Simulation summary

formula	space group	system	theory	CBM depth below vacuum [eV]	experiment
orthorhombic Nd2LiO3H (010) surface	Immm	thickness t = 5.5 Å	hybrid DFT (HSE06)	1.88	-
In5As2Sb3	Cm	(010) surface, 4.5 Å film	HSE12	3.43	-
rhombohedral Zn2CdMgTe4 (11-20) surface	R3m	thickness t = 8.8 Å	DFT (r2SCAN)	3.33	-
NaCl-type BaPo (110) surface	-	thickness t = 7.5 Å	r²SCAN+D4+SOC	2.58	-
rhombohedral Sr2AsI (11-20) surface	R-3m	thickness t = 9.1 Å	DFT (PBEsol)	2.39	-
monoclinic Ga4InP4As (010) surface	Cm	thickness t = 3.9 Å	hybrid DFT (HSE06)	3.41	-
tetragonal WLiRbO4 (100) surface	I-4	thickness t = 8.6 Å	r²SCAN+D3(BJ)	2.32	-
monoclinic AlInS2 (110) surface	C2/m	thickness t = 15.2 Å	HLE17	5.43	-
hexagonal BaO (10-10) surface	P6_3/mmc	thickness t = 3.9 Å	r²SCAN+D3(BJ)-ATM	0.80	BaO (Fm-3m): electron affinity = 0.57 eV (powder, quoted from Tsou and Hensley)
orthorhombic Ga4InAs4Sb (010) surface	Imm2	thickness t = 8.3 Å	DFT (PBEsol)	4.00	-
monoclinic Ti2AlKO6 (100) surface	C2/c	thickness t = 8.4 Å	hybrid DFT (HSE06)	3.19	-
rhombohedral DyLiSe2 (11-20) surface	R-3m	thickness t = 4.0 Å	PBEsol+D3(BJ)+U	3.10	-
PbCd3S4	Cm	(010) surface, 6.3 Å film	DFT (r2SCAN)	3.39	-
laurionite-type HPbOI (010) surface	-	thickness t = 10.4 Å	vdW-DF-C09	2.63	-
rhombohedral GdKS2 (11-20) surface	R-3m	thickness t = 6.1 Å	HISS	2.14	-
rhombohedral InCdPS (11-20) surface	R3m	thickness t = 8.3 Å	hybrid DFT (HSE06)	3.76	-